Computed values

Formula  Space group  System  observed  Theory  Ionization potential (IP) [eV]
(0001) β-Si<sub>3</sub>N<sub>4</sub> surface  -  4.4 Å slab  -  DFT-LDA  6.26
(11-20) InGa<sub>2</sub>AsSb<sub>2</sub> surface  P3m1, trigonal  6.5 Å slab  -  PBE+D3(BJ)  4.66
rutile TiO2  P42/mnm  (101) surface, 10.0 Å film  TiO2 (P42/mnm): ionisation energy 8 eV ((110) face)  DFT (PBE)  6.73
AlHfN2F  P-6m2  (11-20) surface, 11.6 Å film  -  PBE0@PBE  5.15
AlSb  F-43m  (110) surface, 11.0 Å film  ionisation energy 5.22 eV (single crystal, (110) face, 2e+17 carriers per cm³, 300 K, p-type, photoemission threshold)  r2SCAN meta-GGA  5.08
(001) CaMoO<sub>4</sub> surface  I4<sub>1</sub>/a, tetragonal  5.5 Å slab  -  r2SCAN meta-GGA  7.69
As<sub>2</sub>Se<sub>3</sub>  P2<sub>1</sub>/c, monoclinic  2D sheet, 1 layer thick  -  HSEsol  5.82
SiO2  Pna21  (100) surface, 12.7 Å film  SiO2 (amorphous): ionisation energy 9.4 eV  PBE+D3(BJ)  6.90